Relaxed structures from a DFT study of Ba on In's site in InAs (F-43m)

They can include metastable forms and reference structures, such as a clean host or a free molecule. Learned potentials proposed many of the starting structures, and made any amorphous part.

A periodic cell (As27BaIn26, charge -1), relaxed in r2SCAN+rVV10 with forces of up to 0.18 eV/Å left:
54
Lattice="9.1235 0 -9.1235 0 9.1235 -9.1235 9.1235 9.1235 0" pbc="T T T"
As 10.432 10.529 -16.9
As 13.509 13.509 -16.745
As 15.877 15.848 -15.889
In 12.099 9.243 -15.311
In 15.187 12.171 -15.207
As 10.671 13.666 -13.762
As 10.646 7.637 -13.736
As 13.672 10.62 -13.704
As 7.633 10.71 -13.72
As 13.669 16.809 -13.695
As 16.738 13.541 -13.571
In 12.191 6.148 -12.191
In 9.124 9.153 -12.201
In 12.185 12.188 -12.2
In 15.214 15.238 -12.235
In 9.14 2.97 -12.064
In 15.285 9.26 -12.125
As 10.822 16.744 -10.804
As 10.661 4.615 -10.675
As 7.603 7.633 -10.685
As 4.592 10.729 -10.683
As 10.656 10.67 -10.673
As 13.749 13.677 -10.705
As 7.667 13.791 -10.676
As 13.733 7.642 -10.649
As 16.86 10.592 -10.486
In 12.014 2.931 -9.16
In 6.159 3.082 -9.19
In 3.151 6.136 -9.248
In 6.096 9.183 -9.17
In 9.144 12.214 -9.151
In 15.006 5.896 -9.135
In 9.135 6.13 -9.149
In 12.189 9.16 -9.133
Ba 8.656 17.262 -8.81
As 13.712 10.719 -7.654
As 10.684 13.783 -7.686
As 7.608 4.632 -7.615
As 10.667 7.637 -7.62
As 4.569 7.675 -7.641
As 7.622 10.693 -7.634
In 9.174 3.051 -6.183
In 6.079 0.072 -6.098
In 3.07 3.133 -6.13
In 12.2 6.107 -6.097
In 6.113 6.197 -6.105
In 9.16 9.186 -6.102
In 0.02 5.932 -5.943
As 4.594 4.642 -4.6
As 7.643 7.68 -4.562
As 10.672 10.732 -4.602
In 3.1 0.1 -3.113
In 6.126 3.136 -3.072
In 9.253 6.139 -3.138

A periodic cell (As27BaIn26, charge -1), relaxed in HSE06:
54
Lattice="9.1235 0 -9.1235 0 9.1235 -9.1235 9.1235 9.1235 0" pbc="T T T"
As 10.465 10.533 -16.876
As 13.544 13.539 -16.758
As 15.913 15.898 -15.923
In 12.111 9.235 -15.301
In 15.197 12.183 -15.212
In 12.209 15.229 -15.224
As 10.671 13.667 -13.764
As 10.655 7.638 -13.727
As 13.678 10.631 -13.711
As 7.628 10.71 -13.722
As 13.665 16.81 -13.691
As 16.754 13.571 -13.6
In 12.181 6.134 -12.181
In 9.122 9.154 -12.201
In 12.184 12.186 -12.198
In 15.217 15.237 -12.243
In 9.127 2.977 -12.081
In 15.274 9.252 -12.141
As 10.79 16.719 -10.775
As 10.657 4.593 -10.666
As 7.603 7.629 -10.684
As 13.728 7.643 -10.658
As 4.579 10.716 -10.677
As 10.654 10.669 -10.669
As 13.747 13.683 -10.704
As 7.661 13.777 -10.679
As 16.831 10.605 -10.524
In 6.152 3.073 -9.199
In 3.139 6.125 -9.238
In 6.093 9.175 -9.168
In 12.03 2.936 -9.138
In 9.135 6.121 -9.148
In 12.189 9.157 -9.133
In 9.139 12.212 -9.146
Ba 8.644 17.372 -8.811
As 13.714 10.717 -7.652
As 10.684 13.771 -7.678
As 7.615 4.609 -7.62
As 10.666 7.632 -7.618
As 4.566 7.665 -7.638
As 7.619 10.685 -7.63
In 9.185 3.038 -6.179
In 6.067 0.07 -6.087
In 3.067 3.121 -6.125
In 6.119 6.178 -6.114
In 9.16 9.18 -6.099
In 0.027 5.963 -5.968
As 4.593 4.638 -4.598
As 7.638 7.67 -4.561
As 10.672 10.72 -4.59
In 3.074 0.074 -3.086
In 6.116 3.122 -3.068
In 9.243 6.126 -3.132
In 5.915 5.927 -0.017

A periodic cell (As27BaIn26, charge -1), relaxed in DD-RSH-CAM:
54
Lattice="9.1235 0 -9.1235 0 9.1235 -9.1235 9.1235 9.1235 0" pbc="T T T"
As 10.433 10.513 -16.904
As 13.528 13.524 -16.755
As 15.891 15.871 -15.901
In 12.1 9.244 -15.312
In 15.194 12.181 -15.209
In 12.211 15.231 -15.223
As 10.672 13.665 -13.767
As 10.655 7.642 -13.733
As 13.676 10.624 -13.711
As 7.632 10.713 -13.722
As 13.667 16.818 -13.694
As 16.752 13.559 -13.588
In 12.186 6.141 -12.184
In 9.122 9.153 -12.202
In 12.185 12.186 -12.2
In 15.216 15.239 -12.247
In 9.132 2.968 -12.067
In 15.285 9.262 -12.13
As 10.79 16.738 -10.773
As 10.66 4.601 -10.669
As 7.602 7.629 -10.686
As 13.735 7.647 -10.656
As 4.585 10.724 -10.677
As 10.655 10.669 -10.67
As 13.751 13.681 -10.706
As 7.667 13.789 -10.677
As 16.858 10.586 -10.492
In 6.16 3.072 -9.2
In 3.144 6.132 -9.244
In 6.093 9.177 -9.168
In 12.016 2.926 -9.145
In 9.134 6.123 -9.148
In 12.19 9.157 -9.133
In 9.14 12.213 -9.148
Ba 8.635 17.318 -8.803
As 13.714 10.721 -7.655
As 10.684 13.781 -7.685
As 7.613 4.614 -7.618
As 10.668 7.633 -7.618
As 4.565 7.671 -7.636
As 7.619 10.688 -7.63
In 9.185 3.035 -6.187
In 6.078 0.074 -6.097
In 3.067 3.129 -6.13
In 6.118 6.185 -6.111
In 9.16 9.181 -6.1
In 0.026 5.954 -5.96
As 4.594 4.64 -4.598
As 7.638 7.675 -4.558
As 10.671 10.728 -4.596
In 3.079 0.088 -3.09
In 6.123 3.13 -3.068
In 9.25 6.133 -3.135
In 5.902 5.915 -0.016

A periodic cell (As27BaIn26, charge +1, net moment 2 μB), relaxed in HSE06:
54
Lattice="9.1235 0 -9.1235 0 9.1235 -9.1235 9.1235 9.1235 0" pbc="T T T"
As 10.442 10.49 -16.912
As 13.548 13.532 -16.726
As 16.048 16.199 -16.064
In 12.095 9.257 -15.303
In 15.188 12.158 -15.197
In 9.11 5.985 -14.99
As 10.663 13.602 -13.784
As 10.641 7.667 -13.699
As 13.678 10.604 -13.695
As 7.627 10.748 -13.661
As 13.7 16.753 -13.723
As 16.714 13.553 -13.576
In 12.158 6.151 -12.169
In 9.102 9.168 -12.165
In 12.177 12.169 -12.193
In 15.205 15.221 -12.187
In 15.284 9.255 -12.115
In 9.108 2.955 -12.049
As 11.022 16.571 -11.03
As 10.647 4.576 -10.664
As 7.599 7.609 -10.663
As 4.607 10.743 -10.654
As 13.758 13.616 -10.684
As 13.692 7.659 -10.649
As 10.631 10.681 -10.646
As 7.653 13.837 -10.626
As 16.887 10.516 -10.469
In 6.181 3.018 -9.19
In 3.193 6.09 -9.21
In 6.093 9.173 -9.159
In 12.012 2.939 -9.119
In 14.967 5.962 -9.115
In 9.121 6.098 -9.139
In 12.151 9.165 -9.117
In 9.118 12.228 -9.129
Ba 8.925 17.128 -8.99
As 13.645 10.754 -7.652
As 10.611 13.843 -7.669
As 7.596 4.582 -7.615
As 10.647 7.606 -7.618
As 4.563 7.666 -7.625
As 7.614 10.674 -7.623
In 9.164 3.003 -6.206
In 3.018 3.195 -6.132
In 12.165 6.09 -6.097
In 6.103 6.169 -6.112
In 9.15 9.169 -6.103
In 6.01 0.224 -6.033
As 4.569 4.65 -4.585
As 7.619 7.659 -4.571
As 10.646 10.745 -4.627
In 3.15 0.186 -3.164
In 9.209 6.08 -3.206
In 6.111 3.192 -3.03

A periodic cell (As27BaIn26, charge +1), relaxed in HSE06:
54
Lattice="9.1235 0 -9.1235 0 9.1235 -9.1235 9.1235 9.1235 0" pbc="T T T"
As 10.405 10.43 -16.934
As 13.526 13.421 -16.758
As 15.861 16.442 -15.879
In 12.087 9.229 -15.311
In 8.996 6.022 -14.878
As 14.021 16.494 -14.044
As 10.623 7.683 -13.68
As 13.666 10.569 -13.687
As 10.648 13.604 -13.74
As 7.688 10.874 -13.551
As 16.741 13.42 -13.544
In 12.136 6.141 -12.154
In 12.177 12.129 -12.196
In 9.103 9.152 -12.126
In 15.287 9.227 -12.106
In 15.279 15.086 -12.139
As 11.053 16.747 -11.064
As 10.651 4.538 -10.671
As 7.608 7.574 -10.662
As 4.671 10.704 -10.714
As 13.719 13.606 -10.669
As 13.661 7.679 -10.64
As 10.604 10.723 -10.622
As 7.649 13.976 -10.529
As 16.903 10.438 -10.428
In 3.177 6.15 -9.252
In 6.113 9.133 -9.159
In 15.324 12.132 -9.221
In 9.121 6.039 -9.139
In 12.111 9.152 -9.12
In 9.096 12.269 -9.106
In 14.867 6.017 -9.016
Ba 8.914 16.973 -8.945
As 13.532 10.877 -7.708
As 10.511 13.984 -7.662
As 7.591 4.56 -7.608
As 10.644 7.574 -7.628
As 4.567 7.666 -7.625
As 7.624 10.664 -7.635
In 9.203 3.001 -6.221
In 12.12 5.962 -6.174
In 2.947 3.308 -6.142
In 6.105 6.153 -6.117
In 9.148 9.13 -6.124
In 6.06 12.089 -6.076
In 6.027 0.63 -6.046
As 10.707 10.698 -4.686
As 4.558 4.682 -4.575
As 7.613 7.664 -4.578
In 3.334 0.164 -3.341
In 9.242 6.147 -3.189
In 6.127 3.307 -2.963
In 9.185 11.95 -2.899
In 2.881 2.831 -0.076

A periodic cell (As27BaIn26, charge +1, net moment 2 μB), relaxed in DD-RSH-CAM with forces of up to 0.11 eV/Å left:
54
Lattice="9.1235 0 -9.1235 0 9.1235 -9.1235 9.1235 9.1235 0" pbc="T T T"
As 10.382 10.443 -16.935
As 13.523 13.49 -16.729
As 15.989 16.16 -16.005
In 12.081 9.257 -15.311
In 15.182 12.152 -15.187
In 9.096 5.975 -14.97
As 10.662 13.607 -13.775
As 13.745 16.748 -13.772
As 10.638 7.661 -13.696
As 13.677 10.582 -13.685
As 7.636 10.768 -13.649
As 16.719 13.518 -13.553
In 12.168 6.158 -12.167
In 9.104 9.172 -12.164
In 12.185 12.167 -12.197
In 15.212 15.212 -12.195
In 15.297 9.253 -12.099
In 9.12 2.923 -12.032
As 11.002 16.64 -11.004
As 10.651 4.577 -10.672
As 7.599 7.607 -10.668
As 4.621 10.745 -10.672
As 13.755 13.623 -10.688
As 13.697 7.658 -10.635
As 10.63 10.691 -10.646
As 7.659 13.864 -10.614
As 16.906 10.486 -10.429
In 6.191 3.027 -9.203
In 3.19 6.112 -9.226
In 6.096 9.18 -9.165
In 11.992 2.906 -9.142
In 14.937 5.942 -9.095
In 9.124 6.099 -9.144
In 12.151 9.171 -9.118
In 9.117 12.243 -9.128
Ba 8.864 17.051 -8.974
As 13.641 10.778 -7.665
As 10.606 13.871 -7.673
As 7.592 4.594 -7.613
As 10.652 7.601 -7.617
As 4.565 7.673 -7.627
As 7.613 10.682 -7.625
In 9.166 3.011 -6.213
In 6.054 0.266 -6.076
In 3.016 3.217 -6.139
In 12.173 6.079 -6.101
In 6.106 6.187 -6.107
In 9.156 9.178 -6.107
As 4.575 4.658 -4.587
As 7.632 7.669 -4.567
As 10.662 10.746 -4.63
In 3.192 0.175 -3.202
In 9.231 6.103 -3.198
In 6.124 3.219 -3.022

A periodic cell (As27BaIn26, charge +1), relaxed in DD-RSH-CAM with forces of up to 0.15 eV/Å left:
54
Lattice="9.1235 0 -9.1235 0 9.1235 -9.1235 9.1235 9.1235 0" pbc="T T T"
As 10.384 10.405 -16.966
As 13.528 13.425 -16.76
As 15.876 16.452 -15.894
In 12.073 9.233 -15.318
In 8.981 6.044 -14.878
As 13.979 16.512 -14.001
As 10.646 13.572 -13.762
As 10.62 7.691 -13.676
As 13.665 10.557 -13.687
As 7.681 10.873 -13.539
As 16.743 13.423 -13.543
In 12.132 6.15 -12.152
In 12.177 12.126 -12.195
In 9.099 9.154 -12.115
In 15.294 9.231 -12.091
In 15.275 15.089 -12.136
As 11.103 16.695 -11.116
As 10.65 4.54 -10.669
As 7.606 7.571 -10.653
As 4.676 10.715 -10.708
As 13.742 13.573 -10.665
As 13.655 7.687 -10.638
As 10.596 10.73 -10.614
As 7.652 13.999 -10.533
As 16.936 10.409 -10.405
In 3.213 6.135 -9.259
In 6.12 9.143 -9.156
In 15.34 12.099 -9.206
In 9.119 6.033 -9.134
In 12.102 9.155 -9.116
In 9.095 12.286 -9.104
In 14.868 6.04 -9.004
Ba 8.955 16.925 -8.98
As 13.52 10.879 -7.702
As 10.514 14.007 -7.667
As 7.587 4.554 -7.602
As 10.637 7.573 -7.624
As 4.569 7.673 -7.627
As 7.625 10.679 -7.634
In 9.189 2.97 -6.234
In 12.119 5.965 -6.169
In 2.933 3.33 -6.145
In 6.101 6.159 -6.114
In 9.147 9.14 -6.127
In 6.053 12.097 -6.069
In 6.013 0.629 -6.033
As 10.7 10.712 -4.686
As 4.554 4.689 -4.572
As 7.614 7.669 -4.58
In 3.337 0.185 -3.344
In 9.246 6.131 -3.224
In 6.129 3.328 -2.951
In 9.181 11.948 -2.892
In 2.879 2.83 -0.072
